[r2SCAN+D4] monoclinic beta-MoO3: calculated direct band gap = 2.25 eV; vs experiment: MoO3 (orthorhombic alpha-MoO3, Pnma): smallest direct gap = 3.2 eV (nanostructure, diffuse reflectance spectroscopy)
[HSE] Mg3ZnTe4 (space group I-42m): calculated direct band gap = 3.00 eV
[HSE] Sr3YRhO6 (space group R-3c): calculated direct band gap = 4.16 eV
[HSE] Ge2ON2 (space group Pbcn): calculated direct band gap = 4.41 eV
[HSE] CsTa2HO5 (space group I41md): calculated direct band gap = 4.73 eV, calculated band gap including spin-orbit coupling = 4.38 eV
[HSE] Zn2SiO4 (space group I-42m): calculated direct band gap = 5.18 eV; vs experiment: Zn2SiO4 (willemite, R-3): band gap = 5.4 eV
[HSE] Ra2BiSbO6 (space group Fm-3m): calculated direct band gap = 3.97 eV, mass per unit volume = 9.06 g/cm³, ΔE vs. competing phases = -22 meV/atom
[r²SCAN] KAlO2 (space group I-42d): calculated direct band gap = 4.85 eV
[HSE] AuSbTe (space group Pca21): calculated direct band gap = 0.57 eV
[HSE06+D3] SrSeS (space group Ima2): calculated direct band gap = 2.85 eV, mass per unit volume = 4.50 g/cm³, ΔE vs. competing phases = 25 meV/atom
[HSE] SnI2 (space group C2/m): calculated direct band gap = 2.39 eV; vs experiment: SnI2 (layered 2H-PbI2 type (1T) monolayer, P-3m1): band gap = 2.9 eV (monolayer, film, scanning tunnelling spectroscopy)
[HSE] Mn3As2 (space group P-3m1): calculated direct band gap = 1.61 eV
[GGA-PBE] CsNa2HSe2 (space group I4mm): calculated direct band gap = 2.22 eV
[r²SCAN] TlSeH (space group Pbcm): calculated direct band gap = 1.54 eV
[r²SCAN] PrDyO2Te (space group P4/nmm) (remark: 4f levels left out): calculated direct band gap = 2.47 eV
[HSE06+D3] CsCrCl3 (space group I4/mcm): calculated direct band gap = 3.05 eV, mass per unit volume = 3.72 g/cm³
[r²SCAN] orthorhombic KCdF3: calculated direct band gap = 4.11 eV
[r2SCAN+rVV10] SeCl2 (space group C2): calculated direct band gap = 1.48 eV
[r²SCAN] trirutile MgTa2O6: calculated direct band gap = 3.44 eV; vs experiment: optical gap = 4.28 eV (at an unstated temperature, from the absorption edge in transmission, on a single crystal)
[HSE] Cs2YInH6 (space group Fm-3m): calculated direct band gap = 2.09 eV, mass per unit volume = 3.61 g/cm³, ΔE vs. competing phases = 252 meV/atom
[HSE] Rb7CaLu6F27 (space group Immm): calculated direct band gap = 8.14 eV
[r²SCAN] Rb2ZnSnS4 (space group I-4): calculated direct band gap = 2.43 eV
[r2SCAN+rVV10] Sr2NbO3N (space group Cc): calculated direct band gap = 2.16 eV
[HSE] NaCaTaSe2S2 (space group Pnma): calculated direct band gap = 3.26 eV